Computed values

| Crystal | Symmetry | System | experimental value | Method | Result |
|---|---|---|---|---|---|
| C15 LaRu2 | Fd-3m | - | - | r2SCAN | mass density 10.01 g cm⁻³; decomposition energy ΔEd (compound minus competing phases) 61 meV/atom; energy of cohesion 5.61 eV per atom; electronic density of states at the Fermi level N(EF) 0.95 per eV per atom |
| CdGeS3 | Cc | - | - | r2SCAN | theoretical VBM–CBM gap 2.18 eV |
| AlGeTaN4 | P21/m | no spin | - | r2SCAN+rVV10 | theoretical VBM–CBM gap 1.26 eV |
| CsLa3SbTe (001) | I4/mmm | - | - | PBE | work function Φ 2.15 eV |
| rock-salt ScSb | Fm-3m | - | formation enthalpy -224 kJ/mol (298 K, direct synthesis calorimetry) | BEEF-vdW | formation energy from the elements -0.90 eV per atom |
| silicon containing 10^20.55 gallium atoms per cm³ and grown at 1200 °C | - | - | - | VASP (PBEsol) | log10 of the p-type carrier density in 1/cm³ 20.55; acceptor level EA 0.0362 eV; supersaturation expressed as a chemical potential difference 0.0969 eV |
| Pb3Te4 | R-3m | - | - | r2SCAN | net spin moment 0.00 Bohr magnetons per atom |
| cubic (3C) BN layer with a thickness of 20 µm and a doping density of 4 × 10¹⁵ cm⁻³ | - | - | - | PBE bands corrected to HSE06 with PBE electron-phonon scattering, in an energy-diffusion equation | electric field at αn = 10⁴ cm⁻¹ 7.37 MV/cm |